Computed values

PBEsol+DMFT gives HfZr3Co4Pd4In4 (space group P-43m) a largest lasting moment of a d shell in the paramagnet of 1.052 μB, a largest instantaneous moment of a d shell of 1.632 μB and a mass enhancement of the quasiparticles of 2.932.
HSE gives Sc3InGaN5 (space group Imm2) ((001) plane strained biaxially by -4.5%) a computed band gap of 1.67 eV.
Stillinger-Weber (force field) gives CdHgSSe (space group P3m1) ((0001) plane strained biaxially by -2.4%) (remark: without LO-TO splitting) a highest zone-center phonon frequency of 366 cm⁻¹.
GGA-PBEsol gives TiCo5 (space group Cm) ((010) plane strained biaxially by +1.5%) a longest distance from Ti to its first shell of neighbours of 2.597 Å and a strain normal to the (010) plane of -1.518 %.
GGA-PBEsol gives Fe3Pt2 (space group P63/mmc) (remark: doubtful: the cell is unstable against strain in DFT) an elastic constant C11 of 124.7 GPa, an elastic constant C12 of 160.3 GPa, an elastic constant C13 of 164.4 GPa, an elastic constant C33 of 260.6 GPa and an elastic constant C44 of 20.78 GPa.
r²SCAN predicts that BaPdGa6 (space group P4/mmm) (-1% biaxial strain in the (001) plane) has an energy relative to the unstrained cell of 1.424 meV/atom and a mean in-plane stress, positive in tension of -1.086 GPa.
SevenNet-l3i5 (machine-learned potential) predicts that SrNiCuSi (space group R3m) has a lowest optical phonon at the zone centre (negative if imaginary) of 78.17 cm⁻¹.
SOGGA11 gives Pd9Ni2Se (space group P4/mmm) (remark: doubtful: it includes the strain energy of another functional's geometry) a formation energy of 0.01 eV per atom.
HSE predicts that Ti2GeAs3 (space group P-4m2) (same cell size and shape as Hf2GeAs3) has a computed band gap of 0.00 eV.
HSE predicts that Ag2Hg2TiS4 (space group I-42m) (remark: doubtful: it relaxed to a cell whose proportions differ from the given one's by over 8%) has a computed band gap of 0.00 eV.
GGA-PBEsol gives PuSe2 (space group P4/nmm) a net magnetic moment of 1.65 μB per atom.
r²SCAN predicts that Ru2NiAl (space group Fm-3m) ((001) plane strained biaxially by +1%) has a density of states within about 0.2 eV of the Fermi level of 1.105 states/eV per atom, a mean Fermi velocity of 2.779 10⁵ m/s, an energy relative to the unstrained cell of 1.993 meV/atom and a mean in-plane stress, positive in tension of 2.612 GPa.
r²SCAN predicts that Ni7AuSn8 (space group P-3m1) has a volume of 17.7 Å³ per atom.
GGA-PBEsol gives monoclinic NbTe2 (space group C2/m) (-1.5% biaxial strain in the (100) plane) a volume of 24.7 Å³ per atom. Experimentally, unstrained NbTe2 (C2/m) has a volume of 26.20 Å³/atom (diffraction).
WC predicts that MgTe (space group P4_2/mnm) (+1% strain applied along the [100] axis) has an onset of strong absorption (10 per μm) of 3.326 eV, a reflectance at 589 nm of 20.83 %, a refractive index at 589 nm of 2.679, an extinction coefficient at 589 nm of 0.000, a refractive index at 193 nm of 1.463 and an extinction coefficient at 193 nm of 2.293.
r²SCAN gives Ti3Mo5 (space group Im-3m) (same cell size and shape as V3Mo5) a mean distance to the nearest neighbour of 2.674 Å and a mean distance from the Ti site to its 8 nearest neighbours of 2.674 Å.